DFT results

Task: estimate the DFT (PBEsol) result for CrIrGa<sub>2</sub> (space group Fm-3m).
Answer: mean atomic volume 13.7 Å³/atom

Task: estimate the DFT (r2SCAN) result for the point defect Pb<sub>i</sub><sup>0</sup> in PbRuTeO<sub>6</sub> (space group P312) (supercell size: 27 atoms, reference: pure elements).
Answer: E<sub>f</sub> 0.78 eV

Task: estimate the PET-MAD-S 1.6 (machine-learned potential) result for MgSn<sub>4</sub>Te<sub>5</sub> (space group R-3m).
Answer: lowest Γ-point phonon frequency excluding acoustic modes (imaginary reported as negative) 30.93 cm⁻¹

Task: estimate the DFT (r2SCAN) result for the point defect v<sub>La</sub><sup>0</sup> in La<sub>2</sub>Ir<sub>3</sub>ZnGe<sub>4</sub> (space group C222) (supercell size: 30 atoms, reference: pure elements).
Answer: E<sub>f</sub> 4.33 eV

Q: What does DFT (r2SCAN) give for PtAuAgZn (space group P4mm)?
A: The mean atomic volume is 15.8 Å³/atom.

Task: estimate the DFT (PBEsol) result for LiMgCl<sub>2</sub>Br(001) (space group P2<sub>1</sub>/m) (d<sub>slab</sub> = 9.0 Å).
Answer: calculated direct band gap 4.736 eV

Experiment gives KI (Fm-3m) a longitudinal speed of sound of 2.623 km/s, a transverse speed of sound of 1.382 km/s (rock salt, single crystal, 295 K, Hill average of single-crystal constants, ultrasonic pulse) and a Debye temperature of 132 K (rocksalt, calorimetric, low-temperature limit).
Q: What does DFT (PBEsol) give for rock-salt KI?
A: The isotropic aggregate V<sub>P</sub> is 2.551 km/s, the transverse elastic wave velocity in the polycrystal is 1.391 km/s and the Θ<sub>D</sub> (elastic) is 132.3 K.

Task: estimate the DFT (r2SCAN) result for the point defect v<sub>In</sub><sup>0</sup> in InAl<sub>2</sub>NP<sub>2</sub> (space group Imm2) (cell size N<sub>atoms</sub> = 30).
Answer: total spin magnetic moment of the cell 1 μB and highest spin moment of any atom 0.313 μB

Task: estimate the PET-OMat-S (machine-learned potential) result for BaNiSn (space group P2<sub>1</sub>3).
Answer: isotropic aggregate V<sub>P</sub> 3.165 km/s, transverse elastic wave velocity in the polycrystal 1.472 km/s and Θ<sub>D</sub> (elastic) 161.4 K

Q: What does DFT (PBEsol) give for In<sub>4</sub>Bi<sub>3</sub>Sb (space group I4mm)?
A: The volumetric mass density is 8.690 g/cm^3, the average nearest-neighbour interatomic distance is 3.063 Å, the length of lattice vector a is 6.878 Å, the lattice parameter c is 9.760 Å, the average nearest-neighbor distance around Bi (CN = 4) is 3.103 Å and the average nearest-neighbor distance around Sb (CN = 4) is 3.040 Å.

Task: estimate the hybrid DFT (HSE06) result for Rb<sub>2</sub>NaMnH<sub>6</sub> (space group P-3m1).
Answer: length of lattice vector a 6.041 Å, lattice parameter c 5.609 Å, volumetric mass density 2.388 g/cm^3, average nearest-neighbour interatomic distance 1.982 Å and minimum distance between any two atoms 1.681 Å

Q: What does TM give for Re on the Sn site (6-fold site) in Pt₂Sn₃ (space group P6₃/mmc) (4.17% Re)?
A: The density of electronic states g(E) within roughly 0.4 eV on either side of the Fermi level is 0.319 states/eV per atom, the spin polarization near the Fermi level is -0.07 %, the total spin magnetic moment of the cell is 1.192 μB and the highest spin moment of any atom is 1.088 μB.